Within r2SCAN, Nb2Hf3O10 in I4/mmm, no. 139 is found to have a formation energy of -3.3 eV atom⁻¹.
Within LAK, Sn2SiGeO8 in Imm2, no. 44 is found to have a formation energy of -2.1 eV atom⁻¹.
YSc2InN4 in I4/mmm was studied in PET-MAD-S 1.6 (machine-learned potential), where its formation energy equals -1.5 eV atom⁻¹.
Within r2SCAN, BaSbPO2 in P4/mmm is found to have a formation energy of -1.2 eV atom⁻¹.
Mn3Nd2Ge3Si2 in Ibam, no. 72 was studied in PBE, where its formation energy equals -0.4 eV atom⁻¹.
MgSnO2 in P3m1 was studied in PBEsol, where its formation energy equals -1.7 eV atom⁻¹.
Within PBEsol, W2O3Te3 in Cmm2, no. 35 is found to have a formation energy of -0.8 eV atom⁻¹.
In experiments on Cu2Te (phase not stated), the formation enthalpy is -10 kcal/mol (298 K). Within PBE, dicopper telluride in C2/c, no. 15 is found to have a formation energy of 0.1 eV atom⁻¹.
Experimentally, CoAl (Pm-3m) has a formation enthalpy of -110 kJ/mol. CoAl in P4/nmm, no. 129 was studied in PET-OMat-S (machine-learned potential), where its formation energy equals -0.3 eV atom⁻¹.
Within PBEsol, Li2AlBZrO6 in R3m, no. 160 is found to have a formation energy of -2.5 eV atom⁻¹.
Within SCAN, InAuRb2I6 in Fm-3m, no. 225 (remark: doubtful: it includes the strain energy of another functional's geometry) is found to have a formation energy of -1.0 eV atom⁻¹.
Sn4C3Ge in Amm2, no. 38 was studied in MACE-MPA-0 (machine-learned potential), where its formation energy equals 0.7 eV atom⁻¹.
lead zirconate titanate 50/50 in P4/mmm, no. 123 was studied in r2SCAN (remark: doubtful: it includes the strain energy of another functional's geometry), where its formation energy equals -2.6 eV atom⁻¹.
Al3InSc3N7 in I4mm, no. 107 was studied in PBEsol, where its formation energy equals -1.3 eV atom⁻¹.
Within PBEsol, VTiC2 in Imma, no. 74 (remark: doubtful: it includes the strain energy of another functional's geometry) is found to have a formation energy of -0.7 eV atom⁻¹.
SnSi7C8 in P3m1 was studied in PBE+D3, where its formation energy equals 0.0 eV atom⁻¹.
Experiment gives HfTiO4 (orthorhombic alpha-PbO2 type, disordered, Pbcn) a formation enthalpy of -2034 kJ/mol (powder, 298 K, oxide-melt solution calorimetry with tabulated oxide enthalpies). HfTiO4 in Pmmn was studied in LDA (remark: doubtful: it includes the strain energy of another functional's geometry), where its formation energy equals -3.5 eV atom⁻¹.
ReTaS2Te2 in P-6m2, no. 187 was studied in r2SCAN+D3(BJ), where its formation energy equals -0.6 eV atom⁻¹.
Within LDA, Ni3Sb2PBr in C2, no. 5 (remark: doubtful: it includes the strain energy of another functional's geometry) is found to have a formation energy of -0.1 eV atom⁻¹.
Within PBEsol, NbBiSr2O6 in P4/mmm, no. 123 is found to have a formation energy of -2.4 eV atom⁻¹.
In4Te2SeS in P3m1, no. 156 was studied in PET-MAD-S 1.6+D3(BJ) (machine-learned potential), where its formation energy equals -0.6 eV atom⁻¹.
MnAgNaO2 in Cccm, no. 66 was studied in PBE+U, where its formation energy equals -1.2 eV atom⁻¹.
Within LDA, BiVO2Se2 in P-6m2 (remark: doubtful: it includes the strain energy of another functional's geometry) is found to have a formation energy of -0.8 eV atom⁻¹.
ordered Zr0.75Ti0.25Se2 in Pmm2, no. 25 was studied in SCAN (remark: doubtful: it includes the strain energy of another functional's geometry), where its formation energy equals -1.1 eV atom⁻¹.